First-principles data

We ran r2SCAN on Li2Be3Si (space group P312) and found that its ΔE_f is -0.02 eV atom⁻¹. We ran LDA on LiBCl4 (space group I-4) and found that its TD-DFT optical penetration depth δ_p at λ = 30.4 nm is 293.3 nm, its TD-DFT optical penetration depth δ_p at λ = 58.4 nm is 11.4 nm, its reflectance at a wavelength of 30.4 nm from time-dependent density functional theory is 0.30 %, its reflectance at a wavelength of 58.4 nm from time-dependent density functional theory is 8.6 % and its α⁻¹(30.4 nm)/α⁻¹(58.4 nm) is 25.6. When KTh2V3O12 (space group Fddd) is calculated with r2SCAN, the density is 5.22 g cm⁻³, the energy above the convex hull of competing phases is -32 meV/atom and the cohesion energy is 6.50 eV atom⁻¹. Experiment gives BaHCl (P4/nmm) a volume of 23.32 Å³/atom (diffraction). We ran r2SCAN+D3 on BaHCl (space group P4/nmm) and found that its V/N is 22.9 Å^3/atom. We ran r2SCAN on B2 TmTl (remark: 4f moments left out) and found that its magnetic moment per atom is 0.00 Bohr magnetons per atom. We ran r2SCAN on TlSbSe2 (space group R3m) and found that its high-frequency dielectric constant is 16.73, its frequency of the lowest-lying optical mode is 41 cm-1, its maximum zone-center phonon frequency with LO-TO splitting is 186 cm-1, its greatest of the three principal refractive indices is 4.11 and its ⟨Z*⟩(Sb) is 5.68 e. We ran r2SCAN on Rb2AlBiH2 (space group Imm2) and found that its density is 4.15 g cm⁻³, its energy above the convex hull of competing phases is -38 meV/atom and its cohesion energy is 2.42 eV atom⁻¹. We ran r2SCAN on La2Rh2Au (space group Cmmm) and found that its magnetic moment per atom is 0.00 Bohr magnetons per atom. When Li4ScSeBr5 (space group C2/m) is calculated with r2SCAN, the V/N is 22.8 Å^3/atom. We ran a learned potential, harmonic, on a structure that the potential relaxed and DFT didn't on Na2MgSiS4 (space group Pc) and found that its MLIP-predicted lowest ω_opt(Γ) (< 0 if imaginary) is 67 cm-1, its highest zone-centre mode wavenumber from an ML force field neglecting LO/TO splitting is 560 cm-1, its lowest cell-doubling zone-boundary phonon frequency (MLIP, imaginary modes shown as negative) is -23 cm-1, its largest imaginary phonon frequency from a machine-learning potential (given as negative, 0 if none) is -23 cm-1 and its MLIP maximum phonon frequency is 582 cm-1. When Ba2Sb3 (space group Immm) is calculated with r2SCAN+rVV10, the hyperbolic bandwidth is 0.45 eV, the CIELAB chroma is 2, the L* value is 75, the a* is 2, the b* is 0.00 and the smallest eigenvalue of the plasma frequency tensor is 0.71 eV. We ran LDA on La2IrI (space group R-3m) and found that its V/N is 29.9 Å^3/atom. When SrSn3 (space group R-3m) is calculated with r2SCAN, the magnetic moment per atom is 0.00 Bohr magnetons per atom. We ran r2SCAN on ordered Cs0.5Rb0.5N3 (space group P4/nbm) (remark: with a line 96% as strong at 153 cm⁻¹) and found that its frequency of the most intense Raman mode in the 120–400 cm⁻¹ range is 124 cm-1. We ran r2SCAN+rVV10 on Pb2Re(CN)5 (space group Imm2) and found that its V/N is 20.1 Å^3/atom. When TaBr2F (space group C2/m) is calculated with r2SCAN, the smallest eigenvalue of the plasma frequency tensor is 0.12 eV, the solar absorptance of a flat surface is 75 %, the Q_LSP (−ε′/ε″) at 633 nm is 0.00, the reflectivity at 633 nm is 25 % and the luminous transmittance in daylight (10 nm film) is 79 %.